alpha-ZrSi in Pnma / DFT-PBE / electronic DOS in a window of about ±0.2 eV centered on the Fermi energy: 0.270 states/eV per atom
ordered NiGe0.25Si0.75 in P21, no. 4, -3% equibiaxial strain in (001) / DFT-PBEsol / cell volume per atom: 12 Å3/atom
KMnS2 in C2/c, no. 15, -0.8% [100] uniaxial strain / DFT-PBE / largest single-site spin moment (m_max): 1.713 μ_B / strain energy: 0.167 meV/atom / applied uniaxial stress (σ > 0 for tension): -0.207 GPa
Ru2CoPd in P4/mmm, on the lattice of Fe2CoPd / PW91 / electronic DOS in a window of about ±0.2 eV centered on the Fermi energy: 1.385 states/eV per atom / average Fermi velocity: 3.150 10⁵ m/s / spin polarization near the Fermi level: -17.98 % / largest single-site spin moment (m_max): 1.215 μ_B
ordered In0.5Al0.5GaAsBi in Pm, no. 6 / DFT-PBEsol / lowest zone-centre optic mode frequency (negative when imaginary): 28.32 1/cm
Cd3Be3SSe5 in P3m1 / LAK / calculated VBM–CBM gap: 1.8 eV
ordered Ge1.5Si1.5N4 in Pm, no. 6 / DFT (LDA) / directionally averaged hole effective mass (harmonic mean): 1.246 m₀
CuAlNCl in R3m, no. 160 / vdW-DF-cx (remark: doubtful) / average Fermi velocity: 2.460 10⁵ m/s
Ba3HfSn2O9 in P4/mmm, no. 123, under biaxial strain of -3% in the (001) plane, other dimensions fixed / optB88-vdW / calculated VBM–CBM gap: 1.6 eV
AsSbSTe2, two-dimensional crystal, biaxially strained in plane by +3% / DFT-PBEsol (remark: doubtful) / VBM depth below vacuum: 5.9 eV
PbGe2SiO8 in Cmm2, no. 35 / DFT-PBEsol / electron band mass: 0.19 m₀
In4AlN2As3 in C2 / PET-MAD-S 1.6 (machine-learned potential) / formation enthalpy: -0.3 eV/atom
LiCdCoF6 in P-31c, no spin / HSE03 (remark: doubtful: it includes the strain energy of another functional's geometry) / energy relative to the ferromagnetically initialized state: 123.1 meV per Co atom
RuIrCuPt in P4mm, no. 99 / DFT-PBEsol / formation enthalpy: 0.0 eV/atom
KYF4 (potassium yttrium tetrafluoride) in R-3m, no. 166 / DFT-PBEsol / electron band mass: 0.55 m₀
antifluorite dimagnesium germanide / DFT-r2SCAN / electron band mass: 0.24 m₀; vs expt.: electron mass = 0.18 m_e (density-of-states)
Co2PtNiSi4 in Pm, no. 6, -0.5% equibiaxial strain in (001) / DFT-r2SCAN / electronic DOS in a window of about ±0.2 eV centered on the Fermi energy: 0.222 states/eV per atom
Au4SrP2 in R-3m, no. 166 / DFT-PBEsol / formation enthalpy: -0.3 eV/atom
CuAlPt2F12 in P-1 / DFT-PBEsol / calculated minimum direct energy gap: 0.738 eV
CsO (caesium peroxide) in Immm, no. 71 / DFT-PBEsol / cell parameter a: 4.289 angstrom / b-axis length: 6.360 angstrom / c lattice constant: 7.446 angstrom / density: 4.870 g/cm^3 / mean nearest-neighbour (NN) spacing: 2.205 angstrom / shortest bond length from Cs to its first coordination sphere: 2.916 angstrom; vs expt.: a = 4.322, b = 6.43, c = 7.517 Å (diffraction, on the paper's own axes), density = 4.74 g/cm³ (powder, X-ray density)
NaCaNbBiO6 in F-43m, no. 216 / revPBE (remark: doubtful: it includes the strain energy of another functional's geometry) / formation enthalpy: -1.9 eV/atom
TlCoAsO4 in C2/c, no. 15 / DFT-r2SCAN / net spin moment: 0.0 μB per atom
C14 YRu2 / DFT-PBEsol / cell volume per atom: 17 Å3/atom
FeNi3CuAl3 in P4mm, no. 99 / SCAN / electronic DOS in a window of about ±0.2 eV centered on the Fermi energy: 0.445 states/eV per atom
InGaAlAs3 in P3m1, no. 156 / DFT-PBEsol / cell volume per atom: 25 Å3/atom
Mn2CoAu in P4/mmm, no. 123, sheared by +3.6% between the [110] and [001] axes / DFT-PBEsol (remark: not the ground state) / electronic DOS in a window of about ±0.2 eV centered on the Fermi energy: 0.514 states/eV per atom / average Fermi velocity: 4.502 10⁵ m/s / spin polarization near the Fermi level: -16.55 % / largest single-site spin moment (m_max): 3.368 μ_B / strain energy: 6.106 meV/atom / shear stress: 3.991 GPa
NiAgCu2 in R-3m / DFT-PBEsol / Drude plasma frequency for light polarized along c: 6.038 eV / ρ × λ (directional average): 8.084 10⁻¹⁶ Ω m² / ρλ perpendicular to the c-axis: 7.313 10⁻¹⁶ Ω m² / bulk resistivity × MFP, c direction: 10.24 10⁻¹⁶ Ω m²
ScYAl2O6 in P-3m1, no. 164, +1.6% equibiaxial strain in (11-20) / DFT-PBEsol / cell parameter a: 3.358 angstrom / c lattice constant: 11.63 angstrom / density: 4.213 g/cm^3 / mean nearest-neighbour (NN) spacing: 1.936 angstrom / shortest bond length from O to its first coordination sphere: 1.856 angstrom / d_max from O to its first coordination shell: 1.940 angstrom
RuSi2 in Fm-3m, no. 225 / DFT-PBEsol / cell volume per atom: 15 Å3/atom
NaBiRu2O6 in P4/mmm / DFT-r2SCAN / cell volume per atom: 12 Å3/atom
InTe (indium(II) telluride) in Fm-3m, no. 225, -3% uniaxial deformation along [001], cell otherwise fixed / PBE+D3(BJ) (remark: doubtful) / strain energy: 9.570 meV/atom
ordered GaTe0.5Se0.25S0.25 in P3m1, no. 156 / SCAN / electron band mass: 0.11 m₀